{"compound": "arsenic (As)", "system": "2D slab", "method": "GGA-PBEsol", "mean 2D Young's modulus [N/m]": 35.07}
{"compound": "PdFe₇", "space_group": "Cmmm", "method": "GGA-PBE", "V/N [Å3/atom]": 12.3}
{"compound": "copper indium diselenide (CuInSe₂)", "space_group": "P4̄m2", "method": "GGA-PBEsol", "remark": "without LO-TO splitting", "highest optical phonon frequency at Γ [cm^-1]": 209, "lab value": "CuInSe2 (I-42d): highest zone-centre phonon 212 cm⁻¹ (unpolarised far-infrared reflectivity)"}
{"compound": "TeMoO₆", "space_group": "P4/mmm", "method": "GGA-PBE", "remark": "doubtful", "density of states N(E) averaged over approximately E_F ± 0.2 eV [states/eV per atom]": 0.364}
{"compound": "cubic cesium hexafluoroaluminate", "system": "+1% uniaxial strain along [111]", "method": "GGA-PBE", "calculated E_g^dir [eV]": 6.246}
{"compound": "Ga₉Co₂Sr", "space_group": "P6/mmm", "method": "GGA-PBE", "a-axis length [Å]": 7.939, "c-axis lattice parameter [Å]": 3.908}
{"compound": "ordered Mg₀.₅Zn₀.₅O", "space_group": "P3m1", "method": "PBEsol+D3(BJ)", "V/N [Å3/atom]": 11.7}
{"compound": "ordered Cd₀.₂₅Zn₀.₇₅O", "space_group": "P1", "method": "SevenNet-0+D3(BJ) (machine-learned potential)", "V/N [Å3/atom]": 13.2}